DFT results

Crystal & Symmetry & System & Functional & Result & expt. \\
\hline
rhombohedral GaAlSbAs & R3m, No. 160 & (11$\bar{2}$0) slab, 8.3 Å film & LDA & ionisation energy 4.99 eV & - \\
hexagonal InGaSSe & P6$_{3}$mc, No. 186 & - & MACE-MPA-0+D3(BJ) (machine-learned potential) & formation enthalpy -0.58 eV atom⁻¹ & - \\
monoclinic Hg$_{5}$Se$_{2}$Te$_{3}$ & C2, No. 5 & (1 0 0) slab, 20.5 Å film & PBE & electron affinity 5.18 eV & - \\
tetragonal potassium hexafluorobismuthate & P4$_{2}$/mcm, No. 132 & - & PBE & atomic volume 19.1 Å3/atom & KBiF6 (P-4c2): volume = 17.33 Å³/atom (diffraction) \\